DFT results

Hf<sub>6</sub>Nb<sub>2</sub>WIn<sub>3</sub> (Cmmm) | DFT-r2SCAN | lowest ω<sub>opt</sub>(Γ) (< 0 if imaginary) 58.86 cm⁻¹
BaSrLaRuO6 (R3), +1.5% uniaxial strain along [11-20] | r²SCAN+rVV10 (remark: not the ground state) | largest atomic spin magnetic moment 1.806 μ_B
Mg<sub>3</sub>Sc<sub>2</sub>Fe (P4/mmm) | MACE-MPA-0 (machine-learned potential) | volume 20.7 Å^3/atom
AlB<sub>2</sub> (P6/mmm) | SOGGA (remark: without LO-TO splitting) | highest-frequency Γ mode without LO–TO splitting 1001 cm⁻¹ [expt.: highest zone-centre phonon 980 cm⁻¹ (hexagonal AlB2-type, Raman scattering)]